intermetallic Fe3Ir in Fm-3m was studied in phonons alone in PBEsol, with the spins held in order, at 300 K, where its phonon-limited electron mean free path at 300 K equals 8.2 nm and its electron-phonon resistivity ρ_e-ph at T = 300 K equals 18.13 uOhm cm.
the iron boride Fe3B in Cmcm was studied in phonons alone in PBEsol, with the spins held in order, at 300 K, where its phonon-limited electron mean free path at 300 K equals 3.6 nm and its electron-phonon resistivity ρ_e-ph at T = 300 K equals 45.98 uOhm cm.
Fe2AlB2 in Cmmm was studied in phonons alone in PBEsol, with the spins held in order, at 300 K, where its phonon-limited electron mean free path at 300 K equals 5.8 nm and its electron-phonon resistivity ρ_e-ph at T = 300 K equals 31.77 uOhm cm. In experiments on it, the resistivity is 230 μΩ cm (polycrystal, 295 K).
Within phonons alone in PBEsol, with the spins held in order, at 300 K, rhombohedral Y2Fe17 (remark: relaxed again to a volume 10% smaller than its try's) is found to have a phonon-limited electron mean free path at 300 K of 1.4 nm and an electron-phonon resistivity ρ_e-ph at T = 300 K of 159.84 uOhm cm.
intermetallic FeIr2 in Cmmm was studied in phonons alone in PBEsol, with the spins held in order, at 300 K, where its phonon-limited electron mean free path at 300 K equals 2.5 nm and its electron-phonon resistivity ρ_e-ph at T = 300 K equals 42.93 uOhm cm.
Within phonons alone in PBEsol, with the spins held in order, at 300 K, intermetallic FeCo5 in Cmmm is found to have a phonon-limited electron mean free path at 300 K of 60.2 nm and an electron-phonon resistivity ρ_e-ph at T = 300 K of 2.66 uOhm cm.
intermetallic GdPd5Al2 in I4/mmm was studied in phonons alone in PBEsol, with the spins held in order, at 300 K, where its phonon-limited electron mean free path at 300 K equals 24.3 nm and its electron-phonon resistivity ρ_e-ph at T = 300 K equals 10.29 uOhm cm.
Within phonons alone in PBEsol, with the spins held in order, at 300 K, intermetallic FeCo2 in P4/mmm is found to have a phonon-limited electron mean free path at 300 K of 46.2 nm and an electron-phonon resistivity ρ_e-ph at T = 300 K of 3.21 uOhm cm.
Within phonons alone in PBEsol, with the spins held in order, at 300 K, intermetallic Fe3Co4Ga in P4/mmm is found to have a phonon-limited electron mean free path at 300 K of 32.7 nm and an electron-phonon resistivity ρ_e-ph at T = 300 K of 4.28 uOhm cm.
Within phonons alone in PBEsol, with the spins held in order, at 300 K, MnPt12Sn3 in P4/mmm is found to have a phonon-limited electron mean free path at 300 K of 5.9 nm and an electron-phonon resistivity ρ_e-ph at T = 300 K of 45.85 uOhm cm.
Within phonons alone in PBEsol, with the spins held in order, at 300 K, inverse Heusler Fe2CoGa is found to have a phonon-limited electron mean free path at 300 K of 17.8 nm and an electron-phonon resistivity ρ_e-ph at T = 300 K of 9.58 uOhm cm.
Within phonons alone in PBEsol, with the spins held in order, at 300 K, VW2MnB4 in Pmm2 is found to have a phonon-limited electron mean free path at 300 K of 6.5 nm and an electron-phonon resistivity ρ_e-ph at T = 300 K of 19.44 uOhm cm.
the iron germanide Fe13Ge3 in Pm-3m was studied in phonons alone in PBEsol, with the spins held in order, at 300 K, where its phonon-limited electron mean free path at 300 K equals 6.7 nm and its electron-phonon resistivity ρ_e-ph at T = 300 K equals 31.24 uOhm cm.
Within phonons alone in PBEsol, with the spins held in order, at 300 K, intermetallic Co3Ni8 in C2/m is found to have a phonon-limited electron mean free path at 300 K of 72.5 nm and an electron-phonon resistivity ρ_e-ph at T = 300 K of 1.98 uOhm cm.
the manganese cobalt germanide Mn2CoGe3 in Cmmm was studied in phonons alone in PBEsol, with the spins held in order, at 300 K, where its phonon-limited electron mean free path at 300 K equals 4.8 nm and its electron-phonon resistivity ρ_e-ph at T = 300 K equals 39.81 uOhm cm.
Within phonons alone in PBEsol, with the spins held in order, at 300 K, intermetallic Fe5Ir4 in I4/mmm is found to have a phonon-limited electron mean free path at 300 K of 2.4 nm and an electron-phonon resistivity ρ_e-ph at T = 300 K of 58.34 uOhm cm.